Simulation summary

compound & symmetry & case & functional & remark & result & measured \\
\hline
MgCdS2(11-20) slab & R3m & 6.1 Å thick layer & r2SCAN meta-GGA & - & surface energy 0.6 J/m2 & - \\
InBAs2 & R3m & - & revPBE+D3(BJ) & - & density of states within about 0.2 eV of the Fermi level 0.119 states/eV per atom & - \\
Au2Cu5(100) slab & C2/m & 8.7 Å thick layer & PET-OMat-S (machine-learned potential) & - & surface energy 1.2 J/m2 & - \\
Sc3Al2N5 & C2/m & neutral aluminum-on-scandium antisite defect (site 1 of 2), cell size N_atoms = 30 & PBE0 & - & computed widest gap near the Fermi level 2.711 eV; computed gap between filled and empty levels 2.711 eV & - \\
alpha-tungsten & - & - & DFT (PBE) & - & density of states within about 0.2 eV of the Fermi level 0.445 states/eV per atom; mean Fermi velocity 8.237 10⁵ m/s & - \\
B2NP & R3m & (11-20) surface, 8.7 Å film & r2SCAN meta-GGA & - & ionization energy 5.0 eV & - \\
MnNi2 & I4/mmm & (110) surface, 7.5 Å film & MEAM (force field) & - & surface energy 1.8 J/m2 & - \\
anti-CdI2-type dititanium oxide(10-10) slab & - & 12.9 Å thick layer & DFT-LDA & - & work function 3.4 eV & - \\
rock-salt HfN & Fm-3m & (001) surface, 4.5 Å film & DFT (PBE) & - & work function 2.8 eV & HfN (Fm-3m): work function = 3.7 eV \\
cotunnite-type calcium hydride(010) slab & - & 7.1 Å thick layer & DFT (PBEsol) & - & electron affinity 1.4 eV & - \\
ScInSiGeO7 & P1 & P substituting for O (site 2 of 7), 1 in 21 & DFT (PBE) & - & lattice constant a 4.822 Å; lattice constant b 5.573 Å; lattice constant c 5.761 Å; mean distance from the doped site to its nearest neighbour 2.245 Å; change in volume per atom 4.880 % & - \\
SrCaTi2O6(100) slab & I-42m & 8.1 Å thick layer & DFT (PBEsol) & - & mean distance to the nearest neighbour 1.982 Å; distance between the film's outermost nuclei 7.331 Å; shortest distance between two atoms 1.762 Å & - \\
Sn2Si3C4Ge & Cm & P substituting for C (site 3 of 4), 1 in 12 & DFT (PBEsol) & - & substitution energy -0.6 eV & - \\
half-Heusler MgNiBi & F-43m & (110) surface, 6.7 Å film & DFT (PBE) & - & mean distance to the nearest neighbour 2.649 Å; distance between the film's outermost nuclei 4.591 Å; shortest distance between two atoms 2.568 Å & - \\
PdSe2 & Pa-3 & (001) surface, 6.3 Å film & DFT-LDA & - & work function 5.3 eV & PdSe2 (puckered pentagonal layered, Pbca): work function = 4.88 eV (film, 20 layers, Kelvin probe force microscopy) \\
niobium diselenide & P63/mmc & neutral niobium self-interstitial, 36-atom supercell, Nb-rich conditions & MACE-MPA-0 (machine-learned potential) & doubtful: it includes the strain energy of another functional's geometry & formation energy -0.1 eV & - \\
A-lanthanum oxide(10-11) slab & - & 11.8 Å thick layer & DFT (PBEsol) & - & computed band gap 1.1 eV & bulk La2O3 (P-3m1): band gap = 5.4 eV \\
anatase hafnium oxide(001) slab & - & 7.9 Å thick layer & DFT (PBE) & - & ionization energy 5.9 eV & - \\
SnSi13 & R3 & Co substituting for Si (site 4 of 5), 1 in 26 & r2SCAN meta-GGA & - & lattice constant a 10.26 Å; lattice constant c 9.518 Å; mean distance from the doped site to its 4 nearest neighbours 2.282 Å; change in volume per atom -1.501 % & - \\
w-boron nitride(11-20) slab & - & 3.8 Å thick layer & DFT (PBE) & - & ionization energy 6.1 eV & - \\
MgCdZnO3 & P3m1 & neutral oxygen vacancy (next to 3 Cd and 3 Zn), 24 atoms per supercell, pure elements as reference & DFT (PBEsol) & - & formation energy 3.3 eV & - \\
FeCuCo2Mn2Ni2 & P4mm & - & DFT (PBE) & doubtful & density of states within about 0.4 eV of the Fermi level 0.818 states/eV per atom; spin polarisation near the Fermi level -4.27 % & - \\
Hf4Te3Se5 & - & 2D form & DFT (PBE) & - & formation energy -1.1 eV/atom & - \\
ferric oxide & R-3c & - & DFT-LDA & doubtful: it includes the strain energy of another functional's geometry & formation energy -1.6 eV/atom & Fe2O3 (α, R-3c): formation enthalpy = -824.2 kJ/mol (298 K) \\